We ran DFT-PBEsol on ScInN2 in #156 and found that its theoretical bandgap is 1.19 eV.
We ran HSE06@PBE on Ca2PI in #166 and found that its theoretical bandgap is 2.43 eV.
When wurtzite InP is calculated with hybrid DFT (HSE06), the theoretical bandgap is 1.53 eV. Experiment gives InP (P63mc) a band gap of 1.42 eV (nanostructure, 300 K, photoluminescence).
When β-PdCu (at 5 GPa) is calculated with DFT-PBEsol, the theoretical bandgap is 0.00 eV. When PdCu (Pm-3m) at ambient pressure is measured, the band gap is 0 eV (metallic, no gap).
We ran DFT-PBEsol on Ti3BPb in #221 and found that its theoretical bandgap is 0.00 eV.
We ran PBE0@PBE on rock-salt ZnO and found that its theoretical bandgap is 3.46 eV. Measurements on ZnO (hexagonal, P63mc) find a band gap of 3.3 eV.
When 3C-SiC in #216 (-1% uniaxial strain along [110]) is calculated with DFT-PBEsol, the theoretical bandgap is 1.14 eV. In experiments on unstrained SiC (3C, F-43m), the band gap is 2.39 eV (298 K).
We ran HSE06@PBE on 3R-WSe2 in R3m and found that its theoretical bandgap is 1.42 eV. As measured, WSe2 (2H, P63/mmc) has a band gap of 1.2 eV.
We ran hybrid DFT (HSE06) on PtS in #131 (-2% biaxial strain in the (001) plane) and found that its theoretical bandgap is 1.50 eV. Experiment gives unstrained PtS (P42/mmc) a band gap of 1.4 eV (powder, diffuse reflectance).
When cubic ZnSe (at 4 GPa) is calculated with HSE06@PBE, the theoretical bandgap is 2.66 eV. Experimentally, ZnSe (F-43m) at ambient pressure has a band gap of 2.82 eV.
We ran GLLB-SC on B2NP in #115 (-1% uniaxial strain along [001]) and found that its theoretical bandgap is 0.75 eV.
When TiWIrCu in P4mm is calculated with DFT-PBE, the theoretical bandgap is 0.00 eV.